ZrSiC₂ [P3m1], -3% biaxial strain in the (0001) plane
functional: DFT-r2SCAN
calculated smallest direct gap: 0.536 eV

ordered Sn₀.₂₅Si₀.₇₅ [P3m1]
functional: DFT-HSE06
calculated smallest direct gap: 0.745 eV

GaBPSb [P3m1], -4.5% uniaxial strain along [0001], other dimensions held
functional: AM05
calculated smallest direct gap: 0.641 eV

rock-salt zinc oxide [Fm3̄m], at 6 GPa
functional: DFT-PBEsol
calculated smallest direct gap: 2.473 eV
observed: ZnO (hexagonal, P63mc) at ambient pressure: band gap 3.3 eV

lead chloride (PbCl₂) [Fm3̄m]
functional: DFT-PBEsol
calculated smallest direct gap: 3.864 eV
observed: PbCl2 (Pnma): band gap 4.86 eV (probably a direct gap, at an unstated temperature, from optical spectra, on microcrystals embedded in NaCl)

2H-silicon carbide [P6₃mc], +3% biaxial strain in the (0001) plane, other dimensions held
functional: DFT-PBEsol
calculated smallest direct gap: 3.499 eV
observed: unstrained SiC (3C, F-43m): smallest direct gap 6.0 eV (298 K)

fluorite CdF2 [Fm-3m]
functional: DFT (LDA)
calculated smallest direct gap: 3.404 eV
observed: smallest direct gap 8.4 eV

antifluorite magnesium silicide, +2% uniaxial strain along [111]
functional: DFT (LDA)
remark: doubtful: the gap is so narrow that the bands may be crossed or inverted
calculated smallest direct gap: 1.635 eV
observed: unstrained Mg2Si (antifluorite, Fm-3m): smallest direct gap 2.27 eV (E0 transition at k = 0, tentative assignment, electroreflectance)